Simulation summary

- zinc-blende AlSb(110) surface, 19.6 Å thick film: HSE06@PBE calculated VBM–CBM gap 1.18 eV; vs measured: bulk AlSb (F-43m): band gap = 1.6 eV
- Ta2NbN3 in P-62c, (10-10) surface, 13.6 Å film: r2SCAN WF 4.53 eV
- NbZrCN in P4/mmm, neutral C interstitial, 32-atom cell, from the pure elements: TPSS (remark: doubtful: it includes the strain energy of another functional's geometry) ΔE_f 4.29 eV
- Ga5AlP3Sb3 in P3m1, neutral point defect Sb_P (site 3 of 3), 36-atom supercell, referenced to the pure elements: PET-OMat-S (machine-learned potential) ΔE_f 0.32 eV